First-principles data

We ran PBE+D3 on L12 Pd3Fe and found that its volume is 14.2 Å³/atom.

We ran RPBE on tetragonal ADA (NH6AsO4) and found that its formation energy is -0.77 eV/atom. As measured, it has a formation enthalpy of -251.47 kcal/mol (298 K).

When Cu2NiSn in Fm-3m is calculated with rev-vdW-DF2, the net magnetic moment is 0.00 μB/atom.

We ran HSE06+D3 on CaCu5-type Ni5La and found that its isotropic shear modulus is 62.5 GPa, its isotropic Young's modulus is 164 GPa, its isotropic Poisson's ratio is 0.311, its elastic constant C11 is 234 GPa, its elastic constant C12 is 129 GPa and its elastic constant C13 is 81.6 GPa. Experiment gives it a shear modulus of 55.5 GPa (single crystal), a Young's modulus of 162.8 GPa (0 K, resonant ultrasound), a Poisson's ratio of 0.31 (ultrasound), a C11 of 190 GPa (hexagonal), a C12 of 96.9 GPa (hexagonal) and a C13 of 84.8 GPa (hexagonal).

We ran HSEsol on α-ZnLiPO4 and found that its electronic permittivity is 2.49.

We ran LAK on zircon VLuO4 and found that its volume is 13.0 Å³/atom. In experiments on it, the volume is 12.80 Å³/atom (298 K, diffraction).

When wakefieldite-(Nd) (VNdO4) is calculated with HSEsol (remark: without LO-TO splitting), the highest zone-center phonon frequency is 938 cm-1. In experiments on it, the highest zone-centre phonon is 871 cm⁻¹ (Raman).

When Al2W3O12 in Pbcn is calculated with MS2, the isotropic shear modulus is 41.8 GPa, the isotropic Young's modulus is 100 GPa, the isotropic Poisson's ratio is 0.197, the elastic constant C11 is 86.8 GPa, the elastic constant C12 is 16.7 GPa and the elastic constant C13 is 13.9 GPa.

We ran HSEsol on rocksalt BaO and found that its TO phonon at Γ is 106 cm⁻¹. In the lab, it shows a zone-centre TO phonon of 132 cm⁻¹ (cubic).

We ran B3LYP on Pb4Ga4GeS12 in P-421c and found that its computed least direct gap is 3.84 eV. When it is measured, the band gap is 2.35 eV (tetragonal, approximate).

We ran vdW-DF-cx on CrB-type NbB in Cmcm and found that its volume is 11.3 Å³/atom. Experimentally, it has a volume of 11.39 Å³/atom (diffraction).

When Nb2K4S11 in Pca2_1 (lattice parameters and atomic positions from r2SCAN+rVV10) is calculated with B3LYP, the computed band gap is 2.69 eV.

We ran r2SCANh on GdK3F6 in P2_1/c and found that its computed band gap is 7.77 eV.

When MnKCs2F6 in Fm-3m is calculated with optB86b-vdW, the lattice constant a is 9.028 Å. In experiments on it, a = 9.067 Å (single crystal, single-crystal X-ray diffraction).

We ran optB88-vdW on orthorhombic FeSe2 and found that its bulk modulus is 118 GPa. When it is measured, the bulk modulus is 114.1 GPa (marcasite type (ferroselite), single crystal, 298 K, third-order Birch-Murnaghan fit, pressure derivative fixed at 4.6, X-ray diffraction under pressure).

When LiSrAlF6 in P-31c is calculated with r2SCANh, the computed band gap is 9.44 eV. As measured, it has an optical gap of 10.4 eV (optical absorption edge).

We ran PBEsol on trigonal Te in P3_121 and found that its lattice constant a is 4.311 Å and its lattice constant c is 5.958 Å. In the lab, it shows a = 4.457, c = 5.929 Å (hexagonal (A8), 293 K).

We ran r2SCANh on chalcopyrite ZnSiP2 in I-42d and found that its computed least direct gap is 2.04 eV. In experiments on it, the smallest direct gap is 3.03 eV (80 K, thermoreflection).

When B2 AgLa is calculated with PBE, the formation energy is -0.27 eV/atom.

When NbSe3 in P2_1/m is calculated with BLYP (remark: it relaxed far from the starting structure), the net magnetic moment is 0.00 μB/atom.

When rock-salt LaSe in Fm-3m is calculated with PBEsol, the lattice constant a is 6.020 Å. In experiments on it, a = 6.066 Å (NaCl type).

We ran revPBE+D3 on MgZn2-type Os2Sc and found that its lattice constant a is 5.161 Å and its lattice constant c is 8.441 Å. Measurements on Os2Sc (P63/mmc) find a = 5.179, c = 8.484 Å (hexagonal Laves C14, MgZn2-type, 300 K, powder XRD).

When grossite (Al4CaO7) is calculated with HSE06, the lattice constant a is 12.866 Å, the lattice constant b is 8.884 Å and the cell angle β is 106.47 degrees. Experiment gives it a = 12.886, b = 8.883, c = 5.442 Å (295 K, powder X-ray diffraction, on the paper's own axes).

When rocksalt PbTe in Fm-3m is calculated with r2SCAN, corrected for spin-orbit coupling, the formation energy is -0.41 eV/atom. In the lab, it shows a formation enthalpy of -70.7 kJ/mol (298 K).

When BiPbO2Cl in Cmcm is calculated with r2SCAN+rVV10, corrected for spin-orbit coupling, the computed least direct gap is 2.32 eV. In experiments on it, the optical gap is 2.45 eV (at an unstated temperature, by diffuse reflectance, on a powder).

We ran revPBE+D3 on FeErO3 in Pnma (remark: 4f levels left out) and found that its computed least direct gap is 0.62 eV. Experiment gives FeErO3 (Pnma) a band gap of 2.1 eV (nanostructure).

When cubic V2FeO4 is calculated with PBE+D3 (remark: D3 may have made this false), the computed band gap is 0.00 eV.

We ran r2SCAN+D3 on double perovskite FeNaCs2Cl6 (remark: the highest of several; with HSE06's ε∞) and found that its LO phonon at Γ is 300 cm⁻¹.

When BaCoF4 in Cmc21 is calculated with r²SCAN, the lattice constant a is 4.202 Å, the lattice constant b is 14.491 Å and the lattice constant c is 5.845 Å. Experiment gives it a = 4.21, b = 14.628, c = 5.852 Å (diffraction, on the paper's own axes).

When o-MnTbO3 is calculated with revPBE+D3, the highest phonon at Γ with LO-TO splitting is 666 cm⁻¹.

When AlSb in F-43m is calculated with AM05, the TO phonon at Γ is 310 cm⁻¹. In the lab, it shows a zone-centre TO phonon of 320 cm⁻¹.

We ran rev-vdW-DF2 on BiTeI in P3m1 and found that its lattice constant a is 4.377 Å and its lattice constant c is 6.919 Å. Measurements on it find a = 4.31, c = 6.83 Å (CdI2 type (C6)).